With DFT (r2SCAN), we obtain for cubic Sr2CoNbO6 [Fm-3m] a net spin moment of 0.00 Bohr magnetons per atom. With DFT (r2SCAN), we obtain for SmCo2P2 [I4/mmm] (remark: 4f moments left out; the magnetic order is undecided) a net spin moment of 0.34 Bohr magnetons per atom. Calculations on Ba2PtIn [Amm2] with a learned potential, on a structure that the potential relaxed and DFT didn't yield a volume after relaxation with a machine-learning interatomic potential instead of DFT of 34.09 Å³/atom, a MLFF formation energy E_form of the MLFF-optimised structure without DFT re-optimisation of -0.541 eV/atom and a ML-potential decomposition energy (negative if stable, structure relaxed by the potential and not by DFT) of 79 meV atom⁻¹. With DFT (r2SCAN), we obtain for cubic Nb15WC16 [Im-3m] a mass density of 8.21 g/cc, an energy above the convex hull of competing phases of 33 meV atom⁻¹, a cohesive energy of the solid of 7.65 eV/atom and a DOS at EF of 0.37 per eV per atom. Calculations on monoclinic LiCa6LaTi8O24 [Pm] with DFT (r2SCAN) yield a mass density of 4.25 g/cc and a cohesive energy of the solid of 6.51 eV/atom. With r²SCAN+rVV10, we obtain for tetragonal Cu2BeSiTe4 [I-42m] a mass density of 5.66 g/cc and a cohesive energy of the solid of 3.54 eV/atom. Calculations on orthorhombic Ca2BN2H [Pnma] with DD-r²SCANH yield an offset of the lowest direct gap above the band gap computed with DD-r²SCANH of 0.54 eV. With hybrid DFT (HSE06), we obtain for rhombohedral PbMn13SeS13 [R3] a cell volume per atom of 18.5 Å³/atom. With DFT (r2SCAN), we obtain for tetragonal Fe4GaAl6 [I4mm] a maximum on-site magnetic moment of 2.20 μ_B, a saturation magnetisation μ_0M_s of 0.00 T, a magnitude of the spin polarisation of the Fermi-level density of states of 0.00 % and an E(lowest non-FM order) − E(FM) of -36 meV per magnetic atom. Calculations on monoclinic Ca11Al14O32 [C2] with an estimate of Ce³⁺'s light (r²SCAN+U ΔSCF and a learned potential's force constants, scaled to measurement) yield an estimated Ce³⁺ 5d→4f emission energy of 2.23 eV. Calculations on cubic Ga8BiAs7 (110) [F-43m] with band alignment (HSE06, as a correction to r²SCAN+rVV10) yield a band-edge margin for hydrogen production at pH 7 with the HSE06 hybrid functional of -0.23 eV, a band-edge overpotential for oxygen evolution χ(O₂) at pH 7 (HSE06) of -0.36 eV and a HSE06 limiting driving force for water splitting at pH 7 on the most stable surface of -0.36 eV. With DFT (r2SCAN), we obtain for hexagonal MgO (10-10) [P6_3/mmc] a ΔE_ads of undissociated H2 at the r²SCAN level of -0.08 eV. Calculations on HfSnS3 [Pnma] with a learned potential, on slabs that it relaxed and DFT didn't yield an area-weighted surface energy of the Wulff shape (MLIP-relaxed slabs, no DFT relaxation) of 0.34 J/m², an area fraction of the dominant facet family in the Wulff shape (MLIP-relaxed slabs, no DFT relaxation) of 38 %, a Wulff shape flatness (MLIP-relaxed slabs, no DFT relaxation) of 1.31, an elongation of the Wulff construction from slabs optimized with a machine learning interatomic potential but not with DFT of 2.41 and a sphericity of the equilibrium crystal shape from slabs relaxed with a machine-learning potential rather than DFT of 0.81. With r²SCAN+rVV10, we obtain for orthorhombic AlSbO4 [Pna2_1] a ΔEf of -2.36 eV/atom. With r²SCAN+rVV10, we obtain for K2PdSnS4 [I4/mcm] a ΔEf of -0.95 eV/atom. Calculations on rhombohedral Rb3Ac2AuS4 [R-3m] with hybrid DFT (HSE06) yield a calculated energy band gap of 3.03 eV. With r²SCAN+rVV10, we obtain for monoclinic Rb2TeO3 [P2_1/c] a net spin moment of 0.00 Bohr magnetons per atom. Calculations on MgInPSe [Pmn21] with r²SCAN+rVV10 yield a cell volume per atom of 25.9 Å³/atom. In experiments on GaS (3-layer polytype, R3m), the band gap is 2.53 eV (nanostructure, optical). With hybrid DFT (HSE06), we obtain for rhombohedral GaS [R3m] a calculated energy band gap of 2.28 eV. Calculations on orthorhombic TiFeSi2 (110) [Pbam] with DFT (r2SCAN) yield a surface energy of 1.92 J/m². Calculations on tetragonal PaSiSe [P4/nmm] with DFT (r2SCAN) (remark: the magnetic order is undecided) yield a net spin moment of 0.00 Bohr magnetons per atom. Calculations on Si2C2O [R-3m] with DFT (r2SCAN) yield a mass density of 3.17 g/cc and a cohesive energy of the solid of 6.33 eV/atom. Calculations on triclinic Cd2Zn2PSe2Br [P1] with r²SCAN+rVV10 yield a modulus of rigidity of 18 GPa and an elastic modulus of 49 GPa. With r²SCAN+rVV10, we obtain for monoclinic CsCuHfSe3 [P2_1/m] a cell volume per atom of 27.0 Å³/atom.